Computed values

formula  space group  system  method  remark  result  expt.
MgZn2P2  P-3m1  -  r²SCAN  -  lattice parameter a 3.920 Å; c-axis lattice parameter 6.488 Å; calculated density 4.174 g/cm³; average distance from each atom to its closest neighbor 2.473 Å  -
Hf2MoSiC4  P3m1  -  r²SCAN  -  enthalpy of formation -0.08 eV/atom  -
Sc2Al3Ge  R-3m  -  MACE-MPA-0 (machine-learned potential)  -  bulk elastic modulus 95 GPa  -
Ca2Pd3Ag  R-3m  -  r2SCAN+SOC  -  enthalpy of formation -0.62 eV/atom  -
KNaPb2Br6  R3  -  r²SCAN  -  enthalpy of formation -1.50 eV/atom  -
PtAu5  Cmmm  -  HSE06  -  atomic volume 17.1 Å3/atom  -
Zn2IBr3  P-4m2  -  MACE-MPA-0 (machine-learned potential)  -  atomic volume 28.0 Å3/atom  -
stannite Cu2CdGeTe4  -  at the lattice parameters of Cu2ZnGeTe4  r²SCAN  without LO-TO splitting  highest phonon wavenumber at q = 0 (without LO–TO splitting) 239 cm-1  -
SrHg2Si2  I4/mmm  -  r²SCAN  without LO-TO splitting  highest phonon wavenumber at q = 0 (without LO–TO splitting) 214 cm-1  -
Cs2NaTaSe4  I-42m  -  vdW-DF3-opt1  -  theoretical direct band gap 1.994 eV  -
Cd3Hg2Te5  R3m  -  r²SCAN  -  frequency of the lowest Γ-point optical mode (negative values denote imaginary frequencies) 16.67 cm-1  -
GeIn2S2Te2  R3m  at the lattice parameters of SnIn2S2Te2  HISS  -  theoretical band-gap energy 0.00 eV  -
NbPd2Al  P4/mmm  -  GGA-PBEsol  -  average DOS within approximately ±0.4 eV of the Fermi level 0.598 states/eV per atom  -
MgHgZn2S4  R3m  (0001) plane strained biaxially by +1.2%  LDA  -  atomic volume 21.3 Å3/atom  -
In2Ga3P2As3  Imm2  -1% biaxial strain in the (001) plane  PET-MAD-S 1.6 (machine-learned potential)  -  frequency of the lowest Γ-point optical mode (negative values denote imaginary frequencies) 50.54 cm-1  -
Sn7GeAs8Se8  P2  at 3 GPa  rVV10  -  frequency of the lowest Γ-point optical mode (negative values denote imaginary frequencies) 23.76 cm-1  -
La2TiNbGe2  P-4m2  (001) plane strained biaxially by +1%  MACE-MPA-0 (machine-learned potential)  -  frequency of the lowest Γ-point optical mode (negative values denote imaginary frequencies) 63.13 cm-1  -
Sc2HfSe4  Cmmm  -  SevenNet-0 (machine-learned potential)  -  bulk elastic modulus 57 GPa  -
Sr2CaIn3Bi6  C2/m  +1.5% [001]/[010] shear strain  r²SCAN  -  average distance from each atom to its closest neighbor 3.384 Å; minimum distance from Sr to its nearest neighbors 3.500 Å; longest Sr–neighbour distance in the first coordination sphere 3.620 Å  -
Pt3Al  Pm-3m  +1.6% (110) biaxial strain, out-of-plane dimension fixed  HISS+SOC  without LO-TO splitting  highest phonon wavenumber at q = 0 (without LO–TO splitting) 208 cm-1  -
thortveitite-type Sc2Ge2O7  C2/m  -  GGA-PBEsol  without LO-TO splitting  highest phonon wavenumber at q = 0 (without LO–TO splitting) 993 cm-1  -
BaTeSe2  P4mm  -  r²SCAN  -  enthalpy of formation -1.22 eV/atom  -
HfTiO4  I41md  -  HSE06  -  atomic volume 11.4 Å3/atom  -
gamma-TeO2  P212121  -3.6% uniaxial strain along [100], other dimensions held  GGA-PBEsol  without LO-TO splitting  highest phonon wavenumber at q = 0 (without LO–TO splitting) 779 cm-1  TeO2 (P41212): highest zone-centre phonon 786 cm⁻¹ (at 85 K, by Raman scattering, on a single crystal)
zincblende gallium(III) nitride  -  -  r²SCAN  -  lattice parameter a 4.498 Å; calculated density 6.112 g/cm³; average distance from each atom to its closest neighbor 1.948 Å; minimum distance from N to its nearest neighbors 1.948 Å; longest N–neighbour distance in the first coordination sphere 1.948 Å  a = 4.5 Å (zincblende, 298 K), density 6.095 g/cm³ (zincblende)
Mg3ZnSeTe3  R3m  -  HSE06  -  theoretical band-gap energy 2.39 eV  -
AgGa4AlSe8  P-42m  -  HSE06  -  me* 0.18 mₑ  -
hexagonal-diamond germanium  -  uniaxially strained by -2% along [1-100]  rSCAN  -  E(ε) − E(0) 3.894 meV per atom; uniaxial stress (+ tensile, − compressive) -2.709 GPa  -
GdPd2In  Fm-3m  -  r²SCAN  -  atomic volume 19.6 Å3/atom  volume 19.27 Å³/atom (diffraction)
purple plague (AuAl2)  Fm-3m  -  HSE06  -  average DOS within approximately ±0.2 eV of the Fermi level 0.265 states/eV per atom; Fermi-surface average of vF 12.53 10⁵ m/s  -
Zn2GeO4 (zinc germanate)  Imma  -  MACE-MPA-0 (machine-learned potential)  -  enthalpy of formation -1.64 eV/atom  -
In3Ga2Al2As7  I-4m2  -  HSE06  -  theoretical band-gap energy 1.11 eV  -